C6H12N2O5S (P-1): theory against experiment

Volume
- calculated, r²SCAN+rVV10: 8.21 Å³/atom
- expt.: 8.58 Å³/atom (100 K, diffraction)